We ran PBEsol on PdFe (P-3m1) and found that its atomic volume is 13.3 A^3/atom.
We ran PET-MAD-S 1.6+D3(BJ) (machine-learned potential) on orthorhombic ZnSnN$_{2}$ (Pna2$_{1}$) and found that its atomic volume is 13.3 A^3/atom.
We ran PET-OMat-S+D3(BJ) (machine-learned potential) on In2GaP3 (Cmc21) and found that its atomic volume is 23.6 A^3/atom.
When ordered CsBr$_{0.5}$I$_{0.5}$ (P4/mmm) is calculated with PET-MAD-S 1.6 (machine-learned potential), the atomic volume is 44.6 A^3/atom.
Measurements on Mg (P63/mmc) find a volume of 23.24 Å³/atom (diffraction). We ran PBE+D3 on hcp Mg (P6$_{3}$/mmc) and found that its atomic volume is 22.7 A^3/atom.
We ran LDA on Fe$_{2}$CoNi (P4/mmm) (+1% uniaxial strain along [001]) and found that its atomic volume is 10.6 A^3/atom.
Experiment gives BiTe (P-3m1) a volume of 33.94 Å³/atom (diffraction). When tsumoite (BiTe) is calculated with GFN1-xTB (tight binding), the atomic volume is 30.9 A^3/atom.
Measurements on PtSi (Pnma) find a volume of 14.95 Å³/atom (diffraction). When PtSi (P213) is calculated with SCAN, the atomic volume is 14.6 A^3/atom.
When YInN$_{2}$ (P3m1) is calculated with PET-OMAD-S (machine-learned potential), the atomic volume is 16.6 A^3/atom.
We ran PBE on C11b Cr$_{2}$Al (I4/mmm) (+1% uniaxial strain along [110]) and found that its atomic volume is 12.6 A^3/atom.
We ran MACE-MPA-0 (machine-learned potential) on NiAl$_{3}$ (Cmmm) and found that its atomic volume is 14.0 A^3/atom.
We ran r2SCAN on La$_{2}$S$_{2}$Te (P-3m1) and found that its atomic volume is 30.5 A^3/atom.
When ordered In$_{1.5}$Ga$_{0.5}$O$_{3}$ (R32) is calculated with PBEsol, the atomic volume is 12.0 A^3/atom.
When SnMoS$_{4}$ (P-6m2) (at 1.5 GPa) is calculated with PET-OMat-S+D3(BJ) (machine-learned potential), the atomic volume is 19.0 A^3/atom.
We ran PET-OMat-S (machine-learned potential) on AgCuAu2Sn2 (Immm) (+1.5% uniaxial strain along [001]) and found that its atomic volume is 19.9 A^3/atom.
When TiSi (Cmmm) is calculated with PBEsol, the atomic volume is 14.1 A^3/atom.
When TiCo$_{2}$Al (P4/mmm) (+2% biaxial strain in the (001) plane) is calculated with SevenNet-l3i5 (machine-learned potential), the atomic volume is 12.6 A^3/atom.
We ran PBE+D3(BJ) on WHfS$_{3}$Te (P3m1) (at 1 GPa) and found that its atomic volume is 20.4 A^3/atom.
When Ge2CO2 (I-4m2) (-0.5% biaxial strain in the (001) plane) is calculated with PBE+D3(BJ), the atomic volume is 12.1 A^3/atom.
We ran PBE on Ba$_{3}$Hf$_{2}$SnO$_{9}$ (Cmmm) (at 10 GPa) and found that its atomic volume is 13.9 A^3/atom.
We ran rigid-ion Morse (force field) on Mg$_{4}$Zn$_{3}$O$_{7}$ (R-3m) (R-3m order with 29% unlike pairs) and found that its atomic volume is 9.3 A^3/atom.
As measured, LaAlO3 (Pm-3m) has a volume of 11.11 Å³/atom (diffraction). We ran PBE on LaAlO$_{3}$ (P6$_{3}$/mmc) and found that its atomic volume is 13.8 A^3/atom.
When Fe$_{2}$Co$_{3}$Pt$_{3}$ (P-4m2) (+0.8% biaxial strain in the (001) plane) is calculated with PBE, the atomic volume is 13.2 A^3/atom.
We ran CHGNet 0.3.0 (machine-learned potential) on LiCuO$_{2}$ (C2/m) (at 10 GPa) and found that its atomic volume is 8.5 A^3/atom.
In experiments on BaH2 (Pnma), the volume is 18.54 Å³/atom (diffraction). When BaH$_{2}$ (Pnma) is calculated with PBEsol, the atomic volume is 17.8 A^3/atom.
When VNbC$_{2}$ (P4/mmm) is calculated with RPBE, the atomic volume is 10.4 A^3/atom.
We ran MACE-MPA-0 (machine-learned potential) on MgCdZn6O8 (Cm) (+1% biaxial strain in the (001) plane) and found that its atomic volume is 13.0 A^3/atom.
When ordered SnSe$_{0.25}$Te$_{0.75}$ (P4/mmm) is calculated with PBEsol, the atomic volume is 30.0 A^3/atom.
We ran PBE on IrAgCuAl$_{9}$ (P4mm) (+0.75% biaxial strain in the (001) plane) and found that its atomic volume is 15.7 A^3/atom.
When Bi$_{2}$TeI (R-3m) (-2.4% biaxial strain in the (0001) plane) is calculated with PBE+D3, the atomic volume is 37.9 A^3/atom.
When WMoO6 (Fm-3m) (+2% biaxial strain in the (001) plane) is calculated with PBEsol+U, the atomic volume is 14.2 A^3/atom.
Experimentally, unstrained PbF2 (Pnma) has a volume of 15.91 Å³/atom (diffraction). We ran SevenNet-0 (machine-learned potential) on alpha-PbF2 (Pnma) (-0.5% biaxial strain in the (010) plane) and found that its atomic volume is 16.7 A^3/atom.